Compound  Space group  Method  Result  measured
triclinic Mg$_{2}$B$_{2}$O$_{5}$  -  r2SCAN meta-GGA  cell volume per atom 9.5 Å³ per atom  volume = 9.52 Å³/atom (296 K, diffraction)
PbMg(CO$_{3}$)$_{2}$  No. 148  rev-vdW-DF2  enthalpy of formation -1.83 eV atom⁻¹  -
LiZrIn$_{2}$  No. 65  r2SCAN meta-GGA  crystallographic density D$_{x}$ 6.37 g/cm^3; cohesive energy of the solid 3.39 eV atom⁻¹; electronic density of states at the Fermi level N(E$_{F}$) 0.478 per eV per atom  -
BiPtBr  No. 129  r²SCAN+D4  cell volume per atom 25.4 Å³ per atom  -
L10 TiGa  No. 123  r²SCAN+rVV10, from the Fermi surface  average plasma frequency 5.07 eV  -
LuAlB4  Pbam  r2SCAN meta-GGA  enthalpy of formation -0.54 eV atom⁻¹  -
TlTiS$_{2}$  No. 164  r²SCAN with the coupling to phonons  Sommerfeld constant γ from r2SCAN 8.55 mJ/(mol K²)  -
GaSbO$_{4}$  No. 14  r²SCAN+rVV10  enthalpy of formation -1.87 eV atom⁻¹  -